Computed values

1. PbFeO(BO3) in Pnma, No. 62: B3LYP, Reuss's bound, as under hydrostatic pressure bulk modulus 48 GPa
2. Fe3Al2Si4 in Cmcm, No. 63: PBE0 cell volume per atom 12.1 Å³ per atom; vs expt.: volume = 12.81 Å³/atom (293 K, diffraction)
3. MnPd in Pm-3m, No. 221: SCAN (remark: in its own antiferromagnetic order) net magnetic moment μ 0.00 μB per atom
4. rhombohedral SbI3 in R-3: PBE computed bandgap 2.14 eV; vs expt.: band gap = 2.3 eV
5. BaAg2SnS4 in I222, No. 23: HSE06 formation enthalpy -0.90 eV atom⁻¹
6. C14 Laves phase NbFe2 in P6_3/mmc, No. 194: PET-OMATPES (a learned potential that was trained on r2SCAN), at its own relaxed structure and not DFT's cell volume per atom 13.7 Å³ per atom
7. hcp Tm: PBE+D3 isotropic modulus of rigidity 32.9 GPa, polycrystalline Young's modulus E 80.2 GPa, isotropic Poisson ratio ν 0.220, elastic constant C11 92.0 GPa, elastic constant C12 27.7 GPa, elastic constant C13 23.3 GPa; vs expt.: shear modulus = 30.5 GPa (CRC handbook value), Young's modulus = 75 GPa, Poisson's ratio = 0.217 (hcp), C11 = 92.5 GPa (ultrasonic velocities at room temperature), C12 = 33.5 GPa (ultrasonic velocities at room temperature)
8. beta-RuP4 in P-1, No. 2: r²SCAN cell volume per atom 15.6 Å³ per atom; vs expt.: volume = 15.44 Å³/atom (diffraction)
9. spinel ZnCr2S4 in Fd-3m: RPBE (remark: in its own antiferromagnetic order) net magnetic moment μ 0.00 μB per atom; vs expt.: saturation moment per atom = 0.8571 μB (single crystal, in a saturating field, 1.5 K, pulsed-field magnetisation)
10. BaSm2ZnO5 in Pnma, No. 62: BLYP static relative permittivity 31.7; vs expt.: static permittivity = 19.5 (ceramic, microwave frequency)
11. Ba2ZrS4 in I4/mmm, No. 139, after r2SCAN+rVV10 structural relaxation: CAM-B3LYP computed bandgap 4.05 eV
12. Mg2Pb in Fm-3m, No. 225: HSEsol computed bandgap 0.27 eV
13. orthorhombic I: HSE06+D3 computed bandgap 1.79 eV; vs expt.: band gap = 1.3 eV
14. FeOCl in Pmmn: rVV10 (remark: in its own antiferromagnetic order) net magnetic moment μ 0.00 μB per atom
15. scheelite-type BaMoO4 in I41/a: B3LYP computed smallest valence-to-conduction band separation at the same k-point 5.93 eV; vs expt.: optical gap = 4.47 eV (scheelite, powder, ball-milled 30 min at 850 rpm, crystallite size 27 nm, UV-Vis absorption)
16. naquite (FeSi): RPBE elastic constant C33 367 GPa, elastic constant C44 150 GPa, elastic constant C66 150 GPa; vs expt.: C44 = 125.2 GPa (single crystal, 300 K)